Within HSE06+D3, C12H4N2S2 (P-1) is found to have a V/N of 13 Å³ per atom. Experiment gives C12H4N2S2 (P-1) a volume of 12.47 Å³/atom (150 K, diffraction).
Sn<sub>5</sub>Se<sub>6</sub> (R-3m) was studied in r2SCAN+rVV10, where its V/N equals 27 Å³ per atom.
Within r2SCAN, AlNi<sub>4</sub>Y<sub>2</sub>Si<sub>3</sub> (P-4m2) is found to have a V/N of 15 Å³ per atom.
GaZnCu<sub>2</sub>Te<sub>4</sub> (I-4) was studied in PBEsol, where its V/N equals 26 Å³ per atom.
Cs2TeO2F4 (I4/mmm) (at 4 GPa) was studied in SevenNet-0 (machine-learned potential), where its V/N equals 19 Å³ per atom.
Within r2SCAN, TiRaLi<sub>2</sub>Se<sub>4</sub> (I-42m) is found to have a V/N of 27 Å³ per atom.
Within rev-vdW-DF2, PtTiS<sub>4</sub> (P2/m) is found to have a V/N of 19 Å³ per atom.
Within PBEsol, Cd<sub>2</sub>As<sub>3</sub>I (C2/c) (ε<sub>biax</sub> = -1% in the (010) plane) is found to have a V/N of 26 Å³ per atom. Experiment gives unstrained Cd2As3I (C2/c) a volume of 26.35 Å³/atom (diffraction).
Within PET-MAD-S 1.6 (machine-learned potential), AgHf<sub>2</sub>As<sub>4</sub> (P-4m2) is found to have a V/N of 20 Å³ per atom.
D019 GaFe<sub>3</sub> (P6<sub>3</sub>/mmc) (ε<sub>biax</sub> = -1% in the (0001) plane) was studied in PBEsol, where its V/N equals 11 Å³ per atom. Experiment gives unstrained GaFe3 (Pm-3m) a volume of 12.45 Å³/atom (diffraction).
Within SevenNet-l3i5 (machine-learned potential), TaTi2 (Cmmm) (remark: doubtful: it relaxed to a cell whose proportions differ from the given one's by over 8%) is found to have a V/N of 18 Å³ per atom.
WNb (Amm2) (uniaxially strained by +0.8% along [001]) was studied in MACE-MPA-0 (machine-learned potential), where its V/N equals 17 Å³ per atom.